compound & symmetry & case & theory & result & measured \\
\hline
monoclinic Ge$_4$SnSiN$_8$ & Pm, no. 6 & - & GGA-PBEsol & calculated density 5.150 g/cm³; average nearest-neighbor distance 1.821 Å; cell parameter a 7.998 Å; lattice constant b 3.107 Å; unit cell dimension c 8.099 Å; β angle of the conventional unit cell 118.4 ° & - \\
tetragonal NbTe$_4$ (niobium tetratelluride) & P4/mcc, no. 124 & - & GGA-PBE & atomic volume 30.4 Å^3/atom & volume 28.88 Å³/atom (diffraction) \\
cubic InTe (indium(II) telluride) & Fm-3m, no. 225 & V$_{\mathrm{Te}}^{0}$ defect, 32-atom simulation cell & AM05 & DOS near E$_F$ (about ±0.4 eV) 0.390 states/eV per atom & - \\
orthorhombic CsPbBr3 & Pnma & - & PET-OMAD-S+D3(BJ) (machine-learned potential) & atomic volume 34.3 Å^3/atom & volume 39.66 Å³/atom (293 K, diffraction) \\
tetragonal ferrous telluride & - & - & r²SCAN & net magnetization 1.21 Bohr magnetons per atom & - \\
hexagonal AuS (gold monosulfide) & P6$_3$mc, no. 186 & - & GGA-PBEsol & atomic volume 21.6 Å^3/atom & - \\
CaPd$_2$As$_2$ & - & slab cut parallel to the (100) plane, ≈9-Å-thick layer with the outermost As substituted by Ge, indices in the ordered crystal's lattice basis & GGA-PBE & electron work function 4.10 eV & - \\
Pt3Ni4 & C2/m & - & MEAM (force field) & polycrystalline shear modulus in the Voigt-Reuss-Hill approximation 69.08 GPa; polycrystalline Young's modulus (Hill) 187.7 GPa; Poisson's ratio (Voigt–Reuss–Hill average) 0.358; v$_L$ (polycrystal) 4.544 km/s; speed of sound (shear waves, polycrystal) 2.134 km/s; Debye temperature from elastic constants 305.5 K & - \\